First-principles data

Calculations on MgSn2HgTe4 [P2/m] with PET-OMat-S (machine-learned potential) (remark: without LO-TO splitting) yield an ω$_{max}$(Γ) of 175 cm-1.

With PET-MAD-S 1.6 (machine-learned potential), we obtain for Pb4GeSn3 [Amm2] (remark: without LO-TO splitting) an ω$_{max}$(Γ) of 200 cm-1.

With PBEsol, we obtain for Au2Ge2BiSb [Pm] (remark: without LO-TO splitting) an ω$_{max}$(Γ) of 159 cm-1.

With r2SCAN, we obtain for ordered MgSe$_{0.5}$Te$_{0.5}$ [I-42d] (at 4.5 GPa) (remark: without LO-TO splitting) an ω$_{max}$(Γ) of 337 cm-1.

In the lab, unstrained CuCNS (3-layer polytype, R3m) shows a highest zone-centre phonon of 2173 cm⁻¹ (powder, Raman). Calculations on rhombohedral β-CuCNS (+2% uniaxial strain along [11-20], other dimensions held) with PBEsol (remark: without LO-TO splitting) yield an ω$_{max}$(Γ) of 2157 cm-1.

Calculations on Ba2CdIn [Fm-3m] with PET-OMAD-S (machine-learned potential) (remark: without LO-TO splitting) yield an ω$_{max}$(Γ) of 89 cm-1.

When WCaO4 (I41/a) is measured, the highest zone-centre phonon is 911 cm⁻¹ (room-temperature Raman scattering). With PET-OMAD-S (machine-learned potential), we obtain for WCaO$_4$ [I4$_1$/amd] (remark: without LO-TO splitting) an ω$_{max}$(Γ) of 956 cm-1.

Calculations on NbLa$_2$KO$_6$ [C2/m] (-1% biaxial strain in the (001) plane) with r2SCAN (remark: without LO-TO splitting) yield an ω$_{max}$(Γ) of 796 cm-1.

With HSE06, we obtain for ZnCd$_2$MgSO$_3$ [Pm] (+0.8% uniaxial strain along [010]) (remark: without LO-TO splitting) an ω$_{max}$(Γ) of 528 cm-1.

Calculations on ZnCaBa$_2$C$_4$O$_{12}$ [Pm] with PBEsol (remark: without LO-TO splitting) yield an ω$_{max}$(Γ) of 1561 cm-1.

With PBEsol, we obtain for CuCd2InSe4 [Cm] (-1% biaxial strain in the (010) plane) (remark: without LO-TO splitting) an ω$_{max}$(Γ) of 205 cm-1.

With vdW-DF2, we obtain for PdPtScY [F-43m] (remark: without LO-TO splitting) an ω$_{max}$(Γ) of 185 cm-1.